Calculated properties

We ran r²SCAN on tetragonal Ta$_{8}$Si$_{9}$As$_{7}$ (P4mm) and found that its rigidity modulus is 112 GPa and its Young's modulus (Y) is 275 GPa.
We ran r2SCAN+rVV10 on ZnI2 (Fdd2) and found that its rigidity modulus is 6 GPa and its Young's modulus (Y) is 14 GPa.
We ran r²SCAN on orthorhombic Hf$_{3}$BN$_{2}$ (Immm) and found that its mean atomic volume is 12.3 Å^3/atom.
When tetragonal MgNaN (P4/nmm) is calculated with r²SCAN, the heat of formation is -0.45 eV/atom.
When cubic Pd$_{4}$Mg$_{3}$Sb (Im$\bar{3}$m) is calculated with OFR2, the density is 8.04 g cm⁻³ and the Fermi-level density of states is 0.37 per eV per atom.
When Ra7Ba25O32 (Pm-3m) is calculated with HSE06, the theoretical fundamental gap including spin–orbit effects is 2.89 eV.
We ran r²SCAN on tetragonal Os$_{2}$Sc$_{3}$BaGe (P4/nmm) and found that its incompressibility is 65 GPa.
When cubic Ti$_{8}$N$_{7}$ (Fm$\bar{3}$m) is calculated with r²SCAN, the rigidity modulus is 151 GPa and the Young's modulus (Y) is 381 GPa.
We ran r²SCAN on monoclinic HfMgGd$_{2}$O$_{6}$ (P2$_{1}$/m) and found that its magnetization M is 0.00 μB per atom.
When rhombohedral Ti$_{30}$LuC$_{31}$ (R$\bar{3}$) is calculated with r²SCAN, the magnetization M is 0.00 μB per atom.
We ran r²SCAN on cubic InNaRb$_{2}$F$_{6}$ (Fm$\bar{3}$m) and found that its density is 4.33 g cm⁻³, its energy above the lowest-energy combination of other phases is -49 meV/atom and its cohesive energy E$_{c}$ is 4.04 eV/atom.
When triclinic Sn$_{23}$Sr$_{7}$Sb$_{2}$O$_{32}$ (P1) is calculated with r²SCAN, the heat of formation is -1.73 eV/atom.
When a (10$\bar{1}$7)-oriented surface of rhombohedral MgBiTlLi$_{2}$Se$_{4}$ (R3m) is calculated with r²SCAN, the surface energy is 0.34 J/m².
We ran r2SCAN+rVV10 on orthorhombic AlRbCl$_{4}$ (Pnma) and found that its magnetization M is 0.00 μB per atom.
When hexagonal Sc$_{3}$B$_{4}$Br (P$\bar{6}$m2) is calculated with r²SCAN, the magnetization M is 0.00 μB per atom.
When SmCuO2 (R-3m) is calculated with r²SCAN, the incompressibility is 123 GPa.
When orthorhombic Y$_{5}$Sb$_{4}$ (Cmce) is calculated with r²SCAN, the magnetization M is 0.28 μB per atom.
We ran HSE06 on orthorhombic In$_{2}$SrSe$_{4}$ (Pnma) and found that its theoretical minimum direct band gap is 1.43 eV and its theoretical fundamental gap including spin–orbit effects is 1.28 eV.
When LaRhO3 (Pnma) is calculated with HSE06, the theoretical energy gap is 2.15 eV. When it is measured, the band gap is 1.6 eV.
When orthorhombic AlRh (Pnma) is calculated with r²SCAN, the heat of formation is -0.77 eV/atom. When AlRh (Pm-3m) is measured, the formation enthalpy is -212.7 kJ/mol (powder, direct synthesis calorimetry).
When Pb4La2O7 (C2/m) (element: O, temperature: 1200, vacancies: 2) is calculated with PET-MAD corrected by r2SCAN, by classical dynamics, the log₁₀ of the oxygen self-diffusion coefficient (or its upper limit) from molecular dynamics with a DFT-corrected interatomic potential at 1200 K with 2% of O sites vacant is -6.29 cm²/s and the base-10 logarithm of the partial ionic conductivity of oxygen at 1200 K with 2% of O sites unoccupied (value or upper bound) is -0.56 log₁₀ of S/cm.
We ran r²SCAN on a (112)-oriented surface of orthorhombic TlCsTe (Pnma) and found that its surface energy is 0.17 J/m².
We ran LDA on orthorhombic Co$_{4}$Zr$_{3}$Si$_{4}$ (Immm) and found that its density is 6.99 g cm⁻³, its energy above the lowest-energy combination of other phases is 15 meV/atom and its Fermi-level density of states is 0.74 per eV per atom.
When orthorhombic Co$_{4}$Fe$_{5}$Si (Cmmm) is calculated with r²SCAN, the site magnetic moment (max.) is 3.00 μB, the J$_{s}$ is 2.14 T, the absolute value of the spin polarization at E$_{F}$ is 1 % and the energetic preference for ferromagnetism over the lowest-lying alternative ordering is 194 meV per magnetic atom.
When orthorhombic Nb$_{6}$SrO$_{16}$ (Amm2) is calculated with r2SCAN+rVV10, the mean atomic volume is 12.8 Å^3/atom.
We ran r²SCAN on Ti2W2AlC3 (P63/mmc) and found that its magnetization M is 0.00 μB per atom.
When triclinic La$_{6}$MgO$_{20}$P$_{4}$ (P$\bar{1}$) is calculated with HSE06, of the electrons alone, at long wavelengths, the refractive index (RI) is 1.803 and the birefringence magnitude is 0.031.
When monoclinic La$_{10}$C$_{2}$O$_{3}$N$_{5}$ (C2/m) is calculated with r2SCAN+rVV10, the heat of formation is -1.80 eV/atom.
When tetragonal Al$_{5}$Ba$_{4}$SiAsO$_{12}$ (I$\bar{4}$) is calculated with r²SCAN, the heat of formation is -3.10 eV/atom.
We ran HSE06 on MgZnTeSe (R3m) and found that its mean atomic volume is 27.8 Å^3/atom.
We ran r²SCAN on a neutral missing oxygen atom ($\mathrm{V_{O}}$) in rhombohedral Ru$_{4}$HgNa$_{3}$O$_{12}$ (R3) (O-rich) and found that its formation energy is 1.98 eV.
We ran HSE06 on WMoN4H4 (P-6m2) and found that its theoretical energy gap is 2.09 eV.